DFT (PBEsol) gives SrV2O6 [C2/m] a minimum optical phonon frequency ω_min at the Γ point (imaginary modes negative) of 71.67 1/cm, a mean electronic dielectric constant ε∞ of 3.655 and a long-wavelength refractive index n∞ averaged over polarisation directions of 1.912.
SCAN gives cubic Ti6ZnSn [Pm-3, #200] a formation enthalpy of -0.25 eV/atom.
DFT (r2SCAN) gives orthorhombic HfTeH2 [Pmn2_1, #31] (remark: without LO-TO splitting) a highest-frequency Γ mode without LO–TO splitting of 1317 1/cm.
hybrid DFT (HSE06) gives SrCO3 [P21/m] a calculated band gap Eg of 6.52 eV.
hybrid DFT (HSE06) predicts that Heusler TiCu2In has a formation enthalpy of -0.14 eV/atom.
rVV10 gives trigonal NbMo3S2Se6 [P3m1, #156] a minimum optical phonon frequency ω_min at the Γ point (imaginary modes negative) of 15.27 1/cm.
DFT (PBEsol) predicts that tetragonal ordered MgSe0.2Te0.8 [I-4m2, #119] (-3% biaxial strain in the (001) plane, other dimensions held) has a calculated smallest direct gap of 2.268 eV.
hybrid DFT (HSE06) gives orthorhombic Ca2MgS3 [Immm, #71] an atomic volume of 21.3 Å³ per atom.
hybrid DFT (HSE06) gives V2GaC MAX phase (+1.5% biaxial strain in the (0001) plane) (remark: without LO-TO splitting) a highest-frequency Γ mode without LO–TO splitting of 696 1/cm.
DFT (r2SCAN) gives trigonal Sb2AlNAs2 [P3m1, #156] a minimum optical phonon frequency ω_min at the Γ point (imaginary modes negative) of 16.70 1/cm.
DFT (PBEsol) predicts that hexagonal AlSb (aluminum antimonide) [P6_3/mmc, #194] (-2% biaxial strain in the (0001) plane) (remark: without LO-TO splitting) has a highest-frequency Γ mode without LO–TO splitting of 232 1/cm. Measurements on unstrained AlSb (F-43m) find a highest zone-centre phonon of 319 cm⁻¹ (infrared reststrahlen reflectivity).
PBE0 gives La2LuScO6 [P21/c] a calculated smallest direct gap of 6.851 eV.
DFT (PBEsol) gives trigonal AlB3P2As2 [P3m1, #156] (+2% biaxial strain in the (0001) plane) a mean density of states in a window of roughly ±0.2 eV centred on EF of 0.141 states/eV per atom, a strain energy of 7.736 meV atom⁻¹ and a half-trace of the in-plane stress tensor (compression negative) of 4.715 GPa.
DFT (PBEsol) gives paramontroseite vanadium dioxide (-1% biaxial strain in the (001) plane) (remark: without LO-TO splitting) a highest-frequency Γ mode without LO–TO splitting of 652 1/cm. In the lab, unstrained VO2 (low-temperature phase, P21/c) shows a highest zone-centre phonon of 710 cm⁻¹ (infrared-active, E perpendicular to a_m, infrared spectroscopy).
MS-PBEl predicts that orthorhombic Cs2SnP2 [Ibam, #72] has a hole conductivity effective mass (directional harmonic mean) of 1.271 m0.
DFT (PBEsol) predicts that tetragonal Hg3SeTe2 [P-4m2, #115] has a calculated band gap Eg of 0.00 eV.
DFT (PBEsol) predicts that HfZrTa2N2 [Imma] has a calculated band gap Eg of 0.00 eV.
AM05 predicts that orthorhombic Cd5SSe3Te [Imm2, #44] has an electron effective mass m* of 0.07 m0.
PET-OMAD-S (machine-learned potential) predicts that orthorhombic La3YS4 [Cmmm, #65] has an atomic volume of 23.4 Å³ per atom.
DFT (PBEsol) gives tetragonal LaY2Cd [P4/mmm, #123] a product of resistivity and electron mean free path, averaged over directions of 14.48 10⁻¹⁶ Ω m², a resistivity–mean free path product in the basal plane of 13.26 10⁻¹⁶ Ω m², a ρλ along the c-axis of 17.76 10⁻¹⁶ Ω m², a Hill-averaged Poisson ratio of 0.271, a longitudinal sound velocity vl (polycrystalline) of 3.302 km/s and a speed of sound (shear waves, polycrystal) of 1.849 km/s.
PET-OMat-S (machine-learned potential) gives Mg2Cd2Se3S [Pmm2] a formation enthalpy of -0.86 eV/atom.
optB88-vdW gives tetragonal Y3Ru2Ni [P4/mmm, #123] (+2% biaxial strain in the (110) plane) a mean density of states in a window of roughly ±0.2 eV centred on EF of 0.463 states/eV per atom.
BEEF-vdW predicts that CdI2-type silicon disulfide (+3% biaxial strain in the (0001) plane, other dimensions held) has a calculated smallest direct gap of 2.029 eV.
PET-OMat-S (machine-learned potential) predicts that tetragonal YPd2Ge2 [I4/mmm, #139] (-0.5% uniaxial strain along [100]) has a minimum optical phonon frequency ω_min at the Γ point (imaginary modes negative) of 82.61 1/cm.